DFT results

formula  symmetry  system  theory  remark  result  expt.
Co₂Sn₃Pb  Fmm2  external pressure of 4 GPa  GGA-PBEsol  -  lowest ω_opt(Γ) (< 0 if imaginary) 99.57 cm^-1  -
FeGaPb  F-43m  -  HSE06  not the ground state  calculated energy band gap 0.00 eV  -
yttrium orthovanadate  I4₁/amd  -1.5% (001) biaxial strain  TM  -  average volume per atom 13.1 Å³/atom  unstrained YVO4 (I41/amd): volume = 13.28 Å³/atom (diffraction)
Ca₂InGaN₂  P4mm  external pressure of 3 GPa  HSE06  -  calculated energy band gap 0.00 eV  -